Pb5SnSi2 [No. 82] by vdW-DF-cx => volume 35.3 Å³/atom
Ni4N [No. 221], (001)-plane biaxial strain: -1.6% by PET-OMat-S (machine-learned potential) => volume 10.1 Å³/atom
CaScLi2Ga2 [P-3m1], +1.5% biaxial strain in the (0001) plane by PBEsol => volume 20.6 Å³/atom
ordered In0.5Al0.5P [No. 156], uniaxially strained by -2.25% along [0001], zero transverse strain by LDA => energy relative to the unstrained cell 5.894 meV/atom, uniaxial stress, positive in tension -3.756 GPa
PbK6GeSe6 [No. 8] by PBEsol => mean electron mass 0.50 m_e
α-Li3Sb by MS1 => volume 19.5 Å³/atom; vs experiment: volume 19.88 Å³/atom (diffraction)
PbFe2Ba3O9 [No. 164] by LDA (remark: not the ground state) => density of states within about 0.4 eV of the Fermi level 0.319 states/eV per atom, spin polarisation near the Fermi level -32.99 %, largest spin moment on one atom 2.610 μB
InMg2Sr [No. 216] by LDA => energy of formation -0.24 eV/atom
ordered HgSe0.8Te0.2 [No. 166] by r²SCAN => theoretical band gap 0.00 eV
HfNaKF6 [No. 149] by HSE06 => volume 18.1 Å³/atom
In3GaAsBi3 [No. 160] by PET-OMat-S (machine-learned potential) (remark: without LO-TO splitting) => top optical phonon 187 cm-1
GaInCu2Se4 [No. 82] by HSE06 => theoretical smallest direct gap 1.097 eV
InAg2NaCl6 [No. 146], (0001)-plane biaxial strain: -1.5% by HISS => theoretical band gap 4.06 eV
cubic CdCsCl3 by HSE06@PBE => theoretical band gap 2.99 eV; vs experiment: CdCsCl3 (P63/mmc): optical gap 4.75 eV (optical absorption)
Al4NbZr [No. 216] by LDA => density of states within about 0.2 eV of the Fermi level 0.387 states/eV per atom
AgVZr [No. 129] by rev-vdW-DF2 => volume 17.6 Å³/atom
MgCa2BaSi2O8 [No. 147] by CAM-B3LYP => lowest optical phonon at the zone centre (negative if imaginary) 86.07 cm⁻¹
ZnPbTe2 [No. 115] by PBEsol => volume 35.7 Å³/atom
Al4P3Sb [Amm2], +1% uniaxial strain along [100] by B1WC => theoretical band gap 1.23 eV
rock-salt CdS [No. 225], (001)-plane biaxial strain: -1% by SCAN0 => theoretical band gap 2.05 eV; vs experiment: unstrained CdS (P63mc): band gap 2.42 eV (bulk)
Ga2Ir2Gd [No. 139] by PBEsol+SOC => density of states within about 0.2 eV of the Fermi level 0.562 states/eV per atom, largest spin moment on one atom 6.762 μB, largest orbital moment on one atom, in size 0.040 μB
ZnLaPO [No. 166] by r2SCAN+D3(BJ) => mean electron mass 0.29 m_e
MgP [P-6m2] by optB86b-vdW => theoretical band gap 0.00 eV
brookite TiO2, under uniaxial strain of -1.6% in the [001] direction by LDA => theoretical smallest direct gap 2.200 eV; vs experiment: unstrained TiO2 (brookite, Pbca): band gap 3.2 eV
FrFeF6 [R-3m] by PBEsol (remark: doubtful: two programs disagree under PBEsol) => mean electron mass 5.12 m_e
anti-CdI2-type Ta2C, +3.6% shear, axes [11-20] and [1-100] by PBEsol => density of states within about 0.2 eV of the Fermi level 0.240 states/eV per atom, energy relative to the unstrained cell 9.108 meV/atom, shear stress 5.846 GPa
Ca2SrAs2 [No. 164] by RPA@r2SCAN => energy of formation -1.32 eV/atom
TlAgGeF6 [No. 149], (0001)-plane biaxial strain: -4.5% by LDA => theoretical smallest direct gap 2.642 eV
ordered Sn0.5Ge0.25Si0.25 [No. 25], (001)-plane biaxial strain: +0.75% by r2SCAN+D3(BJ) => volume 27.8 Å³/atom
BiK2F6 [No. 164] by r²SCAN => volume 16.4 Å³/atom
WNbTaC2 [No. 10] by PBEsol => mean distance from Nb to its 3 nearest neighbours 2.163 Å, mean distance from W to its 3 nearest neighbours 2.117 Å
NbZrSi2 [No. 11] by r2SCAN+SOC => theoretical band gap 0.00 eV